Crystal & Space group & System & Method & Remark & Result & lab value \\
\hline
NbHfNO$_3$ & P2$_1$ & (001) biaxial strain, ε = -1% & SevenNet-l3i5 (machine-learned potential) & - & mean atomic volume 11.4 Å³ per atom & - \\
PbSrF$_4$ & P4/nmm & - & r²SCAN+D3(BJ) & doubtful & directionally averaged hole effective mass (harmonic mean) 2.841 m0 & - \\
magnesium monoxide (MgO) & Fm-3m & - & rigid-ion Morse (force field) & - & mean atomic volume 9.5 Å³ per atom & volume = 9.35 Å³/atom (300 K, diffraction) \\
MgZn3S4 & P3m1 & +0.75% biaxial strain in the (0001) plane & r²SCAN+D3(BJ) & - & mean atomic volume 20.2 Å³ per atom & - \\
PbFCl-type BaFBr & - & - & PET-OMat-S+D3(BJ) (machine-learned potential) & - & mean atomic volume 25.6 Å³ per atom & volume = 25.20 Å³/atom (diffraction) \\
NiRbCsF$_6$ & F-43m & - & GGA-PBEsol & without LO-TO splitting & highest optical phonon frequency at Γ 630 cm^-1 & - \\
ZnK6Te4 & P63mc & - & HSE06@PBE & - & calculated direct band gap 2.296 eV & - \\
MnCdGeO$_5$ & C2/c & - & PBE+U & - & calculated k-mesh bandgap (can be wider than the actual bandgap, values under 0.1 eV given as 0) 0.74 eV & - \\
SnSi7Ge8 & Pm & - & GGA-PBEsol & - & mean atomic volume 22.0 Å³ per atom & - \\
Sn$_5$Ge & Cm & (010) biaxial strain, ε = +3.6% & GGA-PBEsol & - & mean atomic volume 34.0 Å³ per atom & - \\
WNbS$_4$ & - & nanosheet & MS2 & - & density of states within about 0.2 eV of the Fermi energy 0.419 states/eV per atom & - \\
Co3Ta2Si4 & P-3m1 & - & MACE-MPA-0 (machine-learned potential) & - & lowest optical phonon frequency at Γ (imaginary shown as negative) 77.56 cm^-1 & - \\